According to MACE-MPA-0 (machine-learned potential), ordered Sn<sub>0.125</sub>Si<sub>0.375</sub>Ge<sub>0.5</sub> [Amm2, No. 38] (-1.2% uniaxial strain along [010]) has a volume per atom of 23.2 Å³/atom.
At the PBEsol level, KSr<sub>2</sub>AsI<sub>2</sub> [P-6m2, No. 187] (remark: without LO-TO splitting) shows a top zone-centre optical mode of 176 cm-1.
According to PBE0@PBE, CaF<sub>2</sub> [Fm-3m, No. 225] (+2% biaxial strain in the (001) plane) has a theoretical lowest direct band-gap energy E<sub>dir</sub> of 10.26 eV. Measurements on unstrained CaF2 (Fm-3m) find a smallest direct gap of 12.1 eV (far-UV reflectance).
According to PBE, ferroelectric LiNbO3 [R3c] (+1.5% biaxial strain in the (0001) plane, other dimensions held) has a hole eff. mass (directional harmonic avg.) of 2.169 m₀, an E<sub>strain</sub> of 3.167 meV atom⁻¹ and a mean in-plane stress σ<sub>∥</sub> (positive = tensile) of 3.286 GPa.
According to PBE, GaAl2P3 [Cmc21] (Cmc21 order with 56% unlike pairs) has a theoretical VBM–CBM gap of 1.74 eV.
According to PBEsol, Na2ZrWS4 [P-6m2] (+1% biaxial strain in the (11-20) plane) has a theoretical VBM–CBM gap of 0.00 eV.
At the r2SCAN+rVV10 level, In<sub>3</sub>Al<sub>2</sub>GaSb<sub>3</sub>As<sub>3</sub> [Cm, No. 8] shows a density of states within about 0.4 eV of the Fermi energy of 0.057 states/eV per atom.
According to PBEsol, CoGe2 [Cmce] (-1% uniaxial strain along [010]) has a theoretical VBM–CBM gap of 0.00 eV. In the lab, unstrained CoGe2 (phase not stated) shows a band gap of 0 eV (metallic, no gap).